Computed values

Crystal & Space group & Case & Functional & Remark & Result & expt. \\
\hline
orthorhombic Cu2MnTe3 & Pmmn & - & r2SCAN & - & shear elastic modulus 11 GPa; elastic modulus 29 GPa & - \\
triclinic Lu17Al6MoO36 & P1 & - & r2SCAN & - & V/N 12.3 Å³/atom & - \\
Sr2PbO4 & Pbam & - & r2SCAN & - & bulk modulus K 104 GPa & - \\
LaSn2 & Cmmm & (151) surface & r2SCAN & - & r²SCAN adsorption energy E_ads of molecularly adsorbed NH3 -0.88 eV & - \\
Ti7SnO16 & P1 & (012) surface & r2SCAN & - & surface energy γ 1.02 J m-2 & - \\
tetragonal Sr2CdZnS4 & I-42m & - & r2SCAN, averaged at 300 K, over all directions & - & mean hole effective mass mh* 1.86 mₑ & - \\
trigonal Tl4Au6Se5 & P31m & - & r2SCAN & - & bulk modulus K 16 GPa & - \\
Er2Ge2O7 & Fd-3m & - & DD-RSH-CAM & 4f levels left out & calculated bandgap difference (lowest direct − fundamental, DD-RSH-CAM) 0.07 eV & - \\
cubic W24Mo7Sn (110) surface & Fm-3m & - & PBEsol & - & surface energy γ 3.29 J m-2 & - \\
Ba3BiO6 & P21/c & - & r2SCAN & the magnetic order is undecided & net magnetic moment μ 0.10 μB per atom & - \\
orthorhombic platinum silicide & Pnma & - & r2SCAN & - & formation energy -0.69 eV per atom & formation enthalpy = -120 kJ/mol (298.15 K) \\
trigonal FeCo4Ga & P3m1 & - & r2SCAN & 70% if the elements aren't told apart & percentage of total facet area from the dominant form in the equilibrium morphology 38 % & - \\
GaSb & P4/nmm & - & r2SCAN+rVV10 & - & net magnetic moment μ 0.00 μB per atom & - \\
orthorhombic GaNb3O9 & Pmc21 & - & HSE06 & - & calculated band gap 4.05 eV & - \\
Nd3Zn4Si4 & Immm & - & r2SCAN & - & bulk modulus K 92 GPa & - \\
monoclinic TiNi6Zn5 & P2/m & - & r2SCAN & - & net magnetic moment μ 0.00 μB per atom & - \\
rhombohedral Ca3Pt2 & R-3 & - & r2SCAN & - & formation energy -0.91 eV per atom & - \\
tetragonal ScHfSb & P4/nmm & ion: Hf, by: vacancy, directions: 1 & r2SCAN+rVV10 (on a learned potential's structures, which DFT didn't relax again where its forces were small, with any size correction from that potential's own relaxations) & here with no correction for the supercell's size & diffusion barrier of hafnium vacancies along the easiest route 0.87 eV & - \\
monoclinic Cu2ZnGeTeS3 & Cm & W atom occupying a Cu lattice site & r2SCAN, against HSE06's band edges & - & defect donor level below the conduction band edge 0.41 eV; acceptor level above the VBM 0.93 eV; distance of the deepest charge transition level from the closer band edge 0.42 eV; photon energy ħω_max at the maximum of the defect emission band 0.59 eV; defect capture barrier Eb (classical) 0.73 eV & - \\
monoclinic ZnFeSi2O6 & C2/c & - & r2SCAN+rVV10 & - & V/N 11.0 Å³/atom & - \\
hexagonal InMo3Te3 (12-30) surface & P63/m & - & r2SCAN+rVV10 & - & surface energy γ 0.30 J m-2 & - \\
cubic W4Ni2C & Fd-3m & - & r2SCAN & - & theoretical density 16.15 g/cm^3; formation energy ΔEcp relative to the most competing phases 2 meV atom⁻¹; cohesion energy 7.04 eV per atom; electronic density of states at the Fermi level N(EF) 0.53 per eV per atom & - \\
triclinic erbium selenite (Er2(SeO3)3) & P-1 & - & r2SCAN & - & V/N 14.1 Å³/atom & volume = 14.99 Å³/atom (diffraction) \\
orthorhombic NaFeSnO4 & Pnma & - & r2SCAN+U & - & formation energy -1.86 eV per atom & - \\